First-principles data

Calculations on GaAl₂Sb₂As (Imm2) with PBE yield a bulk modulus of 52 GPa. With MACE-MPA-0 (machine-learned potential), we obtain for GeV₄C₄Sn (Imm2) a bulk modulus of 127 GPa. Measurements on Au (Fm-3m) find a bulk modulus of 173 GPa. Calculations on body-centered cubic Au with PBE yield a bulk modulus of 145 GPa. Calculations on the indium gallium arsenide InGaAs₂ (P3m1) with PBEsol yield a bulk modulus of 60 GPa. With PBEsol, we obtain for the cesium platinum hydride Cs₂PtH₆ (Fm3̄m) a bulk modulus of 14 GPa. With LDA, we obtain for Cd₂SeTe (R3m) a bulk modulus of 50 GPa. Calculations on the Ti-Co-Al compound TiCo₄Al (F4̄3m) with EAM (force field) yield a bulk modulus of 137 GPa. Calculations on the nickel iron oxide NiFe₃O₆ (R3) with CHGNet 0.3.0 (machine-learned potential) yield a bulk modulus of 108 GPa. Experimentally, Pd3Fe (Pm-3m) has a bulk modulus of 183 GPa (atomically ordered cubic (Cu3Au type), high-pressure powder neutron diffraction). With PBE, we obtain for L12 Pd₃Fe (Pm3̄m) a bulk modulus of 169 GPa. With EAM (force field), we obtain for WMoAl10 (P312) a bulk modulus of 69 GPa. With PET-OMat-S (machine-learned potential), we obtain for the hafnium nickel silicide HfNiSi₂ (Pmma) a bulk modulus of 135 GPa. Calculations on CsCl-type RhAl with r2SCAN yield a bulk modulus of 217 GPa. Calculations on the indium gallium aluminum phosphide In₃Ga₂AlP₆ (P3m1) with GFN1-xTB (tight binding) yield a bulk modulus of 70 GPa. With EAM (force field), we obtain for Co5Ni2Cu (P3m1) a bulk modulus of 168 GPa. With PBE, we obtain for WMo2 (Fmmm) (on the lattice of NbMo2) a bulk modulus of 238 GPa. In experiments on Zr (P63/mmc), the bulk modulus is 89.8 GPa. Calculations on body-centered cubic Zr with CHGNet 0.3.0 (machine-learned potential) (remark: doubtful: the cell is unstable against strain in DFT) yield a bulk modulus of 94 GPa.